DFT results

When basic mercuric sulfate (R3m, no. 160) is calculated with r²SCAN+rVV10, the calculated density is 8.16 g cm⁻³ and the energy of cohesion is 3.14 eV/atom. In the lab, Hg3O2(SO4) (schuetteite, P3121) shows a density of 8.18 g/cm³. When CsSbO(OH)<sub>4</sub> (I222, no. 23) is calculated with HSE06, of the electrons alone, at long wavelengths, the optical birefringence is 0.042 and the optical refractive index is 1.676. We ran r2SCAN on BaCu<sub>2</sub>Se<sub>2</sub> (I4/mmm, no. 139) and found that its atomic volume is 22 Å^3/atom. In the lab, BaCu2Se2 (I4/mmm) shows a volume of 21.52 Å³/atom (diffraction). When In(TeO<sub>3</sub>)F (P2<sub>1</sub>/c, no. 14) is calculated with HSE06, the theoretical smallest direct band-gap energy E<sub>g</sub>,dir is 4.98 eV and the theoretical band gap including spin-orbit coupling is 4.83 eV. When SnSbTe (P-3m1, no. 164) is calculated with r2SCAN, the width of the hyperbolic energy window is 0.00 eV, the metric chroma (C*) is 3, the CIE L* is 80, the red–green coordinate a* is 2, the CIELAB b* is -2 and the solar absorptivity of a planar surface is 42 %. We ran r2SCAN on BaFe<sub>2</sub>Se<sub>4</sub> (I4/m, no. 87) and found that its conduction-band density of states effective mass is 6.40 m_0, its electron effective mass in the lightest direction is 2.11 m_0, its maximum directional electron effective mass is 3.02 m_0, its interband spacing to the next-higher band at the electron band edge is 0.22 eV, its hole DOS mass is 6.10 m_0 and its smallest principal effective mass of holes is 0.65 m_0. When ordered ZnSe<sub>0.5</sub>S<sub>0.5</sub> (Cmmm, no. 65) is calculated with HSE06, the theoretical smallest direct band-gap energy E<sub>g</sub>,dir is 2.89 eV, the calculated density is 4.44 g cm⁻³ and the ΔE vs. competing phases is 50 meV atom⁻¹. We ran r²SCAN+rVV10 on Bi<sub>2</sub>SI (R-3m, no. 166) and found that its atomic volume is 34 Å^3/atom.